DFT results

According to r2SCAN, orthorhombic MoWIr2Co4 in Amm2, #38 (1 + 1 superlattice) has an average DOS within approximately ±0.4 eV of the Fermi level of 0.616 states/eV per atom, a degree of spin polarisation around E_F of 0.86 % and a highest spin moment of any atom of 1.265 Bohr magnetons.
At the HSE06 level, rutile (titanium dioxide) shows a mass per unit volume of 4.284 g/cc, an average nearest-neighbor distance of 1.941 Å, an a of 4.584 Å, a cell parameter along the c axis of 2.946 Å and an average distance between Ti and its 6 nearest neighbours of 1.953 Å. In experiments on TiO2 (P42/mnm), the density is 4.2 g/cm³ (rutile) and a = 4.58, c = 2.95 Å (rutile).
At the PBEsol+D3(BJ) level, tetragonal ordered ZnSe0.5S0.5 in P-4m2, #115 (1 + 1 superlattice) shows a calculated bandgap energy of 1.67 eV.
At the r2SCAN+D3(BJ) level, ZrTiSe2S2 in P21/m (2 + 2 superlattice) shows a mass per unit volume of 4.471 g/cc, an average nearest-neighbor distance of 2.500 Å, an a of 6.250 Å, a b lattice parameter of 3.609 Å, a cell parameter along the c axis of 11.89 Å and a β angle of the conventional unit cell of 90.19 °.
At the MGGAC level, ZrTaCo in Fmmm shows an average DOS within approximately ±0.4 eV of the Fermi level of 0.945 states/eV per atom.
According to LDA, tetragonal Zr2Sc2Co3Ga in P4mm, #99 (2 + 2 superlattice) has a total magnetic moment per atom of 0.11 μB/atom.
According to r2SCAN, rhombohedral Cu2ScAlO4 in R-3m, #166 (2 + 2 superlattice) has a strong-absorption onset (α = 10 μm⁻¹) of 2.714 eV, a reflectance R at λ = 589 nm of 19.59 %, a refractive index n (λ = 589 nm) of 2.588, an extinction coefficient at 589 nm of 0.001, a refractive index n (λ = 193 nm) of 1.860 and an extinction coefficient at 193 nm of 0.860.
At the TM level, tetragonal LaAg2AlIn in I4mm, #107 (1 + 1 superlattice) shows a formation energy from the elements of -0.30 eV atom⁻¹.
According to LDA, orthorhombic LiMgIr4Sn4 in Pmm2, #25 (1 + 1 superlattice) has an average DOS within approximately ±0.4 eV of the Fermi level of 0.424 states/eV per atom.
At the HSE06 level, tetragonal MoNi3Pd4 in P-4m2, #115 (remark: doubtful: it includes the strain energy of another functional's geometry) shows a formation energy from the elements of 0.09 eV atom⁻¹.
According to r2SCAN+D3(BJ), Mo3WTe4Se4 in Pm has an electron effective mass of 0.51 m₀.
According to rVV10, VTe2 in P-3m1 has an average volume per atom of 26.7 Å³ per atom. In experiments on VTe2 (C2/m), the volume is 24.47 Å³/atom (diffraction).
According to SevenNet-0 (machine-learned potential), rhombohedral Hf2Zr3Rh in R-3m, #166 has a bulk elastic modulus of 108 GPa.
At the PBEsol level, orthorhombic Co2Cu2NiAg in Amm2, #38 (1 + 1 superlattice) shows a formation energy from the elements of 0.27 eV atom⁻¹.
According to r2SCAN, tetragonal ordered Ta0.25Nb0.75Ni in I4mm, #107 has an average DOS within approximately ±0.4 eV of the Fermi level of 0.616 states/eV per atom.
According to HSE06, CuSiAsTe in R3m has a calculated bandgap energy of 0.00 eV.
According to rev-vdW-DF2, rhombohedral SbGaSe2Te in R3m, #160 (remark: doubtful: the gap is so narrow that the bands may be inverted) has an electron effective mass of 0.36 m₀.
At the r2SCAN level, tetragonal ReMoB2 in I-4m2, #119 (1 + 1 superlattice) shows a mass per unit volume of 12.43 g/cc, an average nearest-neighbor distance of 2.082 Å, an a of 3.093 Å, a cell parameter along the c axis of 16.96 Å, an average distance between Mo and its 7 nearest neighbours of 2.349 Å and an average distance between Re and its 7 nearest neighbours of 2.308 Å.
At the rMS-RPBEl level, α-iron disilicide shows an average volume per atom of 12.3 Å³ per atom. Measurements on FeSi2 (P4/mmm) find a volume of 12.88 Å³/atom (diffraction).
At the HSE06 level, orthorhombic B2AsP in Pmc21, #26 shows a calculated bandgap energy of 1.51 eV.
At the PBEsol level, YSn in Cmcm shows a formation energy from the elements of -0.85 eV atom⁻¹.
At the HSE06 level, rhombohedral Nb2Mo2C3 in R3m, #160 (4 + 4 superlattice) shows an average volume per atom of 11.7 Å³ per atom.
At the r2SCAN level, monoclinic BaSiGe in P2/c, #13 (2 + 2 superlattice) shows an average volume per atom of 26.7 Å³ per atom.
According to BEEF-vdW, rhombohedral V2SiGeO4 in R-3m, #166 (1 + 1 superlattice) (remark: doubtful: it includes the strain energy of another functional's geometry) has a formation energy from the elements of -1.61 eV atom⁻¹.
According to MS0, AuIn in Pnma has a calculated bandgap energy of 0.00 eV. As measured, AuIn (phase not stated) has a band gap of 0 eV (a metal, no gap).
According to PET-OMat-S (machine-learned potential), tetragonal Y2FeAu in P4/mmm, #123 has a formation energy from the elements of -0.36 eV atom⁻¹.
At the HSE06 level, tetragonal ordered Mg0.5Cd0.5Se in P4/mmm, #123 (remark: doubtful: it includes the strain energy of another functional's geometry) shows a formation energy from the elements of -0.98 eV atom⁻¹.
According to LDA+SOC, tetragonal TaNbRu2Co2Al2 in P-4m2, #115 (2 + 2 superlattice) has a calculated bandgap energy of 0.00 eV.
According to r2SCAN, tetragonal GeSe2 (germanium diselenide) in I-42d, #122 has a bulk elastic modulus of 20 GPa.
At the r2SCAN level, tetragonal Ta2Pd in P4/nmm, #129 shows an average DOS within approximately ±0.4 eV of the Fermi level of 0.763 states/eV per atom.
According to PBEsol, alpha-cristobalite SiO2 in P41212 has a calculated bandgap energy of 5.55 eV. In experiments on SiO2 (amorphous, fused silica), the band gap is 9.0 eV (298 K).
According to PET-OMat-S (machine-learned potential), tetragonal Y4AgAuMg2 in P4/mmm, #123 (1 + 1 superlattice) has a formation energy from the elements of -0.31 eV atom⁻¹.